Simulation summary

r2SCAN run on rock-salt strontium oxide finished: enthalpy of formation = -2.98 eV atom⁻¹; vs measured: formation enthalpy = -591.3 kJ/mol, or -3.064 eV/atom (298 K)
phonons alone in PBEsol, at 300 K run on Be1 Ge1 Lu1 (space group P-6m2) finished: electron MFP at 300 K = 9.8 nm
HSE06+D3 run on SiS2 (space group P21/c) finished: theoretical VBM–CBM gap = 4.20 eV
r2SCAN+D4 run on Er4 Sb3 Te1 (space group Pmmm) (remark: 4f moments left out) finished: magnetic moment = 0.00 μ_B/atom
HSE06 run on KCuZrS3 (space group Cmcm) finished: theoretical VBM–CBM gap = 1.54 eV; vs measured: band gap = 1.4 eV (powder, diffuse reflectance)
r2SCAN run on Cu2ZnSiTe2Se2 (space group C2), (001) surface (remark: may be polar) finished: surface formation energy = 0.43 J/m2
r2SCAN+rVV10 run on Ga3 Sr2 (space group Cmcm) finished: enthalpy of formation = -0.56 eV atom⁻¹
r2SCAN run on Be1 Cu4 Hf1 (space group R3m) finished: enthalpy of formation = -0.18 eV atom⁻¹
TASK run on ordered Cd0.25Zn0.75S (space group P-43m) finished: theoretical TASK lowest direct band gap minus fundamental band gap = 0.00 eV
r2SCAN+U run on Li2 Mn3 Ni1 O8 (space group R-3m) finished: theoretical Eg^dir = 1.92 eV
HSE06 run on chalcopyrite copper indium diselenide, temperature: 300 finished: largest principal value of the lattice thermal conductivity tensor at 300 K (HSE06, phonon BTE) = 7.27 W/(m K), average isotopically pure lattice thermal conductivity at 300 K (BTE, HSE06) = 6.89 W/(m K), 4-phonon scattering normalised by total scattering for heat-transporting modes at 300 K (phonon Boltzmann equation, HSE06 hybrid DFT) = 20.4 %, phonon mean free path at 50% cumulative lattice thermal conductivity at 300 K (BTE, HSE06) = 295.1 nm, a-axis lattice thermal conductivity at 300 K (BTE, HSE06) = 6.64 W/(m K), lattice contribution to the thermal conductivity along b at 300 K (Boltzmann transport, HSE06 hybrid functional) = 6.64 W/(m K); vs measured: thermal conductivity = 3.7 W/(m K) (298 K)
r2SCAN run on Li1 O1 Tl1 Y2 (space group P4/mmm) finished: modulus of elasticity in shear = 60 GPa, tensile modulus = 144 GPa
r2SCAN+rVV10 run on ZnC3O3N5H5 (space group Cc) finished: enthalpy of formation = -0.59 eV atom⁻¹
Meep, on r2SCAN run on Ge1 Os1 Sc1 (space group P-62m) finished: WGP extinction ratio at 365 nm = 45.6 dB, wire-grid polarizer transmittance at 365 nm = 61 %
r2SCAN run on Ge1 Hf1 Mo1 (space group Pnma) finished: width of the energy window where the principal components of Re ε differ in sign = 0.00 eV, chroma = 2, lightness L* = 77, colour coordinate a* = -2, b* component in CIE L*a*b* color space = 2, lowest principal plasma energy = 2.81 eV
r2SCAN run on Al1 Cr3 Mn2 Se8(01-15) slab (space group R-3m) (remark: may be polar) finished: surface formation energy = 0.69 J/m2